Calculated properties

DFT-PBEsol gives L10 FePd (space group P4/mmm, #123) (under 10 GPa pressure) a lattice constant a of 2.630 Å, a lattice constant c of 3.652 Å, a density of 10.67 g/cm³ and a mean distance to the nearest neighbour of 2.606 Å. Measurements on FePd (L1_0, P4/mmm) at ambient pressure find a = 2.73, c = 3.73 Å (small primitive tetragonal cell).

DFT-PBEsol predicts that orthorhombic WVO4 (space group Immm, #71) has a lattice constant a of 5.605 Å, a lattice constant b of 6.572 Å, a lattice constant c of 6.753 Å, a density of 7.978 g/cm³ and a mean distance to the nearest neighbour of 1.935 Å.

DFT-PBEsol gives Pt3NiSi4 (space group Cmc21) (-1% biaxial strain in the (001) plane) a lattice constant a of 6.982 Å, a lattice constant b of 11.63 Å, a lattice constant c of 5.529 Å, a density of 11.19 g/cm³, a mean distance to the nearest neighbour of 2.357 Å and a shortest distance from Ni to its first shell of neighbours of 2.331 Å.

DFT-PBEsol gives monoclinic ordered Si0.5Ge0.25Sn0.25 (space group Cm, #8) a lattice constant a of 15.19 Å, a lattice constant b of 4.020 Å, a lattice constant c of 9.696 Å, a density of 4.330 g/cm³, a mean distance to the nearest neighbour of 2.434 Å and a β of the conventional cell of 105.9 °.

r2SCAN+D3(BJ) predicts that hexagonal MoN (space group P63/mmc, #194) has a lattice constant a of 2.840 Å, a lattice constant c of 11.37 Å, a density of 9.193 g/cm³, a mean distance to the nearest neighbour of 2.153 Å and a shortest distance from Mo to another atom of 2.135 Å. Experiment gives MoN (hexagonal) a density of 9.2 g/cm³ (298 K).

DFT-PBE gives CsKTeCl6 (space group F-43m) a lattice constant a of 10.56 Å, a density of 2.888 g/cm³, a mean distance to the nearest neighbour of 2.822 Å, a shortest distance from Cs to its first shell of neighbours of 3.735 Å and a longest distance from Cs to its first shell of neighbours of 3.735 Å.

DFT-PBEsol predicts that orthorhombic SiO2 (space group Ama2, #40) (under biaxial strain of +1% in the (100) plane) has a lattice constant a of 8.347 Å, a lattice constant b of 8.948 Å, a lattice constant c of 5.078 Å, a density of 2.104 g/cm³, a mean distance to the nearest neighbour of 1.619 Å and a shortest distance from Si to its first shell of neighbours of 1.618 Å. When unstrained SiO2 (amorphous, fused quartz glass) is measured, the density is 2.2 g/cm³ (293 K).

DFT-PBEsol predicts that monoclinic SnSi2 (space group C2/m, #12) (uniaxial strain ε = +2% along [001]) has a lattice constant a of 17.65 Å, a lattice constant b of 3.974 Å, a lattice constant c of 8.473 Å, a density of 4.019 g/cm³, a mean distance to the nearest neighbour of 2.448 Å and a shortest distance from Sn to its first shell of neighbours of 2.579 Å.

DFT (r2SCAN) gives monoclinic SrC2N2S2 (space group C2/c, #15) a lattice constant a of 10.02 Å, a lattice constant b of 6.608 Å, a lattice constant c of 8.119 Å, a density of 2.519 g/cm³, a mean distance to the nearest neighbour of 1.519 Å and a β of the conventional cell of 90.49 °. Experimentally, it has a = 9.855, b = 6.629, c = 8.196 Å (diffraction, on the paper's own axes).

PBE+D3(BJ) gives InGaBiCl (space group P63mc) a lattice constant a of 4.765 Å, a lattice constant c of 12.86 Å, a density of 5.633 g/cm³ and a mean distance to the nearest neighbour of 2.735 Å.

DFT-PBEsol gives hexagonal HfCd2 (space group P63/mmc, #194) (under biaxial strain of +1% in the (0001) plane) a lattice constant a of 5.650 Å, a lattice constant c of 8.856 Å, a density of 10.94 g/cm³, a mean distance to the nearest neighbour of 2.894 Å, a shortest distance from Cd to its first shell of neighbours of 2.718 Å and a longest distance from Cd to its first shell of neighbours of 3.260 Å.

DFT-PBEsol gives BaSrHfSnO6 (space group F-43m) a lattice constant a of 8.220 Å, a density of 7.392 g/cm³ and a mean distance to the nearest neighbour of 2.225 Å.

DFT (r2SCAN) gives orthorhombic PdPtSi2 (space group Pmn21, #31) (under biaxial strain of +3% in the (001) plane) a lattice constant a of 3.671 Å, a lattice constant b of 5.747 Å, a lattice constant c of 5.847 Å, a density of 9.632 g/cm³, a mean distance to the nearest neighbour of 2.434 Å and a shortest distance from Pd to its first shell of neighbours of 2.421 Å.

DFT-PBEsol predicts that cubic Li2InCd (space group Fm-3m, #225) (under 2 GPa pressure) has a lattice constant a of 6.482 Å, a density of 5.880 g/cm³, a mean distance to the nearest neighbour of 2.807 Å and a mean distance from the Cd site to its 8 nearest neighbours of 2.807 Å.

DFT (r2SCAN) predicts that monoclinic Ca4GeN4 (space group P21/c, #14) (under biaxial strain of -1.5% in the (010) plane) has a lattice constant a of 9.094 Å, a lattice constant b of 6.074 Å, a lattice constant c of 10.94 Å, a density of 3.544 g/cm³, a mean distance to the nearest neighbour of 2.104 Å and a shortest distance from N to its first shell of neighbours of 1.875 Å. In experiments on Ca4GeN4 (P21/c), a = 9.282, b = 6.043, c = 11.161 Å (on the paper's own axes).

DFT-PBEsol predicts that orthorhombic GeSb2SeTe3 (space group Imm2, #44) has a lattice constant a of 5.900 Å, a lattice constant b of 5.964 Å, a lattice constant c of 11.95 Å, a density of 6.145 g/cm³ and a mean distance to the nearest neighbour of 2.784 Å.

DFT (r2SCAN) gives orthorhombic TiTaNbRu3 (space group Amm2, #38) (under biaxial strain of -2.4% in the (010) plane) a lattice constant a of 2.990 Å, a lattice constant b of 4.535 Å, a lattice constant c of 13.26 Å, a density of 11.54 g/cm³, a mean distance to the nearest neighbour of 2.628 Å and a shortest distance from Ti to its first shell of neighbours of 2.563 Å.

DFT-PBEsol predicts that monoclinic AlCu (space group P21/m, #11) (under biaxial strain of -2% in the (010) plane) has a lattice constant a of 6.076 Å, a lattice constant b of 2.745 Å, a lattice constant c of 6.626 Å, a density of 5.713 g/cm³, a mean distance to the nearest neighbour of 2.475 Å and a shortest distance from Al to its first shell of neighbours of 2.470 Å. Experimentally, unstrained AlCu (η, C2/m) has a density of 5.31 g/cm³.

DFT-PBEsol gives tetragonal Na2CaOF2 (space group P4/mmm, #123) (under biaxial strain of -0.5% in the (001) plane) a lattice constant a of 4.624 Å, a lattice constant c of 4.563 Å, a density of 2.384 g/cm³, a mean distance to the nearest neighbour of 2.281 Å, a shortest distance from O to its first shell of neighbours of 2.281 Å and a longest distance from O to its first shell of neighbours of 2.312 Å.

DFT-PBEsol predicts that alpha-Ti has a lattice constant a of 2.902 Å, a lattice constant c of 4.585 Å, a density of 4.754 g/cm³ and a mean distance to the nearest neighbour of 2.840 Å. Measurements on Ti (P63/mmc) find a = 2.95, c = 4.68 Å (cph) and a density of 4.506 g/cm³ (hcp, 298 K).

DFT-PBE predicts that In3GaP2As2 (space group R3m) has a lattice constant a of 4.216 Å, a lattice constant c of 41.37 Å, a density of 4.896 g/cm³ and a mean distance to the nearest neighbour of 2.534 Å.

DFT-PBE gives trigonal Sc2InN3 (space group P-3m1, #164) (under 1.5 GPa pressure) a lattice constant a of 3.247 Å, a lattice constant c of 7.848 Å, a density of 5.720 g/cm³, a mean distance to the nearest neighbour of 2.267 Å, a shortest distance from N to its first shell of neighbours of 2.249 Å and a longest distance from N to its first shell of neighbours of 2.330 Å.

PBE+D3(BJ) predicts that monoclinic TaPt4S10 (space group C2/m, #12) (under biaxial strain of -3% in the (100) plane) has a lattice constant a of 21.48 Å, a lattice constant b of 3.434 Å, a lattice constant c of 7.686 Å, a density of 8.042 g/cm³, a mean distance to the nearest neighbour of 2.388 Å and a shortest distance from S to its first shell of neighbours of 2.369 Å.

PBE+D3(BJ) gives Se (space group P3121) (at 1.5 GPa) a lattice constant a of 3.948 Å, a lattice constant c of 5.150 Å, a density of 5.660 g/cm³, a mean distance to the nearest neighbour of 2.456 Å and a shortest distance from Se to another atom of 2.456 Å. In experiments on Se (metallic, P3121) at ambient pressure, the density is 4.79 g/cm³ (298 K). In experiments on Se (trigonal A8, P3121) at ambient pressure, a = 4.364, c = 4.959 Å (298 K).